Calculations on fluorite-type lanthanum dihydride with DFT (LDA) yield an electronic DOS in a window of about ±0.2 eV centered on the Fermi energy of 0.318 states/eV per atom, a Fermi velocity averaged over the Fermi surface of 5.069 10⁵ m/s, a VRH shear modulus G of 32.62 GPa, a modulus of elasticity (Hill average) of 84.66 GPa, a second-order elastic constant C$_{11}$ of 94.49 GPa and a second-order elastic constant C$_{12}$ of 57.34 GPa. Calculations on Cs4K2SbP [P-6m2] with DFT (PBEsol) (remark: doubtful: the gap is so narrow that the bands may be inverted) yield a CBM effective mass of 0.16 m_0. Calculations on RhV$_7$ [No. 139] (biaxial ε$_∥$ = -2%, (001) plane) with MACE-MPA-0 (machine-learned potential) yield an E$_{strained}$ − E$_{unstrained}$ of 10.69 meV atom⁻¹ and a mean in-plane stress σ$_∥$ (positive = tensile) of -6.370 GPa. With rVV10, we obtain for C$_{16}$H$_4$I$_4$N$_4$ [No. 2] a lowest zone-center optical phonon frequency (negative if imaginary) of 41.17 cm-1. Calculations on CGe$_3$Sn$_4$ [No. 156] (+1.8% shear deformation between [0001] and [1-100]) with HISS yield a computed bandgap of 0.0 eV. With DFT (r2SCAN), we obtain for CoCuTi$_2$ [No. 139] (remark: doubtful) a mean atomic volume of 14 A^3/atom. With DFT (r2SCAN), we obtain for Ga$_5$Mn$_2$ [No. 127] (biaxial ε$_∥$ = -3%, (001) plane) an electronic DOS in a window of about ±0.4 eV centered on the Fermi energy of 0.335 states/eV per atom, a spin polarization ratio near the Fermi energy of 7.93 %, a largest local magnetic moment (spin contribution) of 2.809 μB and a mean in-plane stress σ$_∥$ (positive = tensile) of -8.179 GPa. When unstrained Ga5Mn2 (P4/mbm) is measured, the ordered moment is 1.777 μB (for Mn, neutron diffraction). With r²SCAN+rVV10, we obtain for HfSe$_{10}$Sn$_2$Zr$_2$ [No. 156] a mean atomic volume of 26 A^3/atom. With DFT (r2SCAN), we obtain for ordered Zr$_3$Mo$_{0.5}$W$_{0.5}$N$_6$ [No. 8] (ε_[010] = +0.5%, uniaxial) a longest Mo bond length in the first coordination shell of 1.884 Å and a mean strain normal to the load axis of -0.109 %. Calculations on Bi$_2$CuLu [No. 129] (with the lattice vectors of LuCuSb$_2$) with DFT (PBEsol) yield an electronic DOS in a window of about ±0.2 eV centered on the Fermi energy of 0.262 states/eV per atom. With vdW-DF-cx, we obtain for Al$_2$NbNi$_2$Pt$_3$ [No. 156] an electronic DOS in a window of about ±0.2 eV centered on the Fermi energy of 0.536 states/eV per atom. Calculations on CoPd2Zn [P4mm] (+0.75% biaxial strain in the (001) plane) with MVS yield an electronic DOS in a window of about ±0.2 eV centered on the Fermi energy of 0.639 states/eV per atom, a Fermi velocity averaged over the Fermi surface of 3.494 10⁵ m/s, a spin polarization ratio near the Fermi energy of -50.13 % and a largest local magnetic moment (spin contribution) of 1.943 μB. Calculations on CaPdSnGe [R3m] with AM05 yield a computed bandgap of 0.0 eV. Calculations on C2H4P4 [Cc] with r²SCAN+D3(BJ) yield a harmonic mean of the directional hole effective masses of 1.192 m_0. Calculations on TiMn2Fe5 [I4/mmm] with DFT (r2SCAN) (remark: doubtful) yield an a-axis length of 3.578 Å, a unit-cell parameter c of 16.37 Å, a volumetric mass density of 6.923 g cm⁻³, an avg. NN distance r$_{NN}$ of 2.530 Å, a shortest Mn–neighbor distance in the first coordination shell of 2.531 Å and a longest Mn bond length in the first coordination shell of 2.730 Å. Calculations on Mg$_3$N$_2$ (magnesium nitride) [No. 194] with DFT (LDA) yield a mean atomic volume of 12 A^3/atom.